Ir5 V4 W1 (P4/mmm) | PET-MAD-S 1.6 (machine-learned potential) | volume 13.9 Å³ per atom
Cu2 Ni2 Rh1 Ta1 (Imm2) | rev-vdW-DF2 | volume 12.4 Å³ per atom
Al4 Rh1 Ru3 (I4/mmm) | r2SCAN+D3(BJ) | volume 13.0 Å³ per atom
As1 O4 Y1 (P6222) | PBEsol | volume 22.9 Å³ per atom; vs lab value: As1 O4 Y1 (I41/amd): volume = 12.40 Å³/atom (diffraction)
MgHg3S4 (P-4m2) | vdW-DF2 | volume 28.0 Å³ per atom
Ag1 In1 Mg2 Se4 (Cm) | r2SCAN+rVV10 | volume 26.7 Å³ per atom
ordered Hf2Mo0.75W0.25Pb (I4/mmm) | PET-OMat-S (machine-learned potential) (remark: doubtful: it relaxed to a cell whose proportions differ from the given one's by over 8%) | volume 21.1 Å³ per atom
Rh3 Sc1 Y2 (Cmmm) | PET-OMat-S (machine-learned potential) | volume 19.1 Å³ per atom
BaSrPt (P3m1) | r2SCAN | volume 42.5 Å³ per atom
CoCu6 (R-3) | PBEsol | volume 11.2 Å³ per atom
Hg3 S1 Se3 Te2 Zn3 (Cm) | Stillinger-Weber (force field) | volume 26.7 Å³ per atom
B2 C2 Sr1 (I4/mcm) | PET-OMat-S (machine-learned potential) | volume 12.0 Å³ per atom
Bi3 Te4 (Cmmm) | r2SCAN | volume 36.6 Å³ per atom
Ba2 S2 Te2 Zr1 (I4/mmm) | PET-OMat-S+D3(BJ) (machine-learned potential) | volume 31.0 Å³ per atom
Ca3Mg4 (P63/m) | PBEsol | volume 29.6 Å³ per atom
Ag5 Hf1 Mg4 (P4/mmm) | SevenNet-l3i5 (machine-learned potential) | volume 18.7 Å³ per atom
Pd2 Pt3 (I4/mmm) | PET-OMat-S (machine-learned potential) | volume 15.4 Å³ per atom
Ni1 Pt1 Sc2 Zn4 (Amm2) | PET-OMat-S (machine-learned potential) | volume 16.5 Å³ per atom
Cu1 La3 O6 (P2/m) | HSE06 | volume 14.8 Å³ per atom
Ag1 Cu4 Pt2 (R3m) | r2SCAN+D3(BJ) | volume 13.3 Å³ per atom
C1 Ti2 (P-3m1) | SevenNet-0 (machine-learned potential) | volume 13.3 Å³ per atom
Cr1 Ir3 Mn2 Ti6 (Cmmm) | PBEsol | volume 13.7 Å³ per atom
Ca1 Cu1 Mg1 (Pbcm) | MACE-MPA-0 (machine-learned potential) | volume 23.5 Å³ per atom
Ga1 Ti3 (Pm-3m) | SG4 | volume 15.7 Å³ per atom; vs lab value: Ga1 Ti3 (P63/mmc): volume = 16.54 Å³/atom (diffraction)
Ag4 Hf3 V3 (Amm2) | HSE06 | volume 17.5 Å³ per atom
As1 Sc4 Se4 (I4/m) | GAM | volume 23.5 Å³ per atom
Mo1 Nb2 Ti4 (P-1) | r2SCAN | volume 17.1 Å³ per atom
Ge3 Mg4 Sr1 (P4/mmm) | PBEsol | volume 22.4 Å³ per atom
CaGa2P2O7 (R32) | r2SCAN | volume 14.8 Å³ per atom
B1 Ga1 P2 Si4 (I-4) | mBEEF | volume 17.3 Å³ per atom
TaWS3Te (Cm) | rVV10 | volume 21.3 Å³ per atom
Mo1 Nb1 Ta2 W6 (Amm2) | PET-MAD-S 1.6 (machine-learned potential) | volume 16.5 Å³ per atom